DFT results

Crystal & Space group & System & Functional & Average volume per atom [Å³ per atom] & measured \\
\hline
hexagonal Cs2Te (cesium telluride) & #194 & - & r2SCAN & 48.9 & - \\
Hf2Ir2PbBi & P-4m2 & - & r2SCAN & 22.0 & - \\
monoclinic Be2H2S3O12 & #5 & - & PBE & 12.2 & - \\
rhombohedral TaMnFe4Ge2 & #166 & - & PBE & 12.3 & - \\
triclinic KF·5H2O & #1 & spin-paired calculation & r2SCAN+rVV10 & 7.3 & - \\
Li3FeO4 & Pmn21 & - & PBE & 10.7 & - \\
orthorhombic antiperovskite Sr3SiO & - & - & r2SCAN & 25.6 & volume = 25.54 Å³/atom (diffraction) \\
Cs2CaPdF6 & I4/mmm & - & r2SCAN & 19.0 & - \\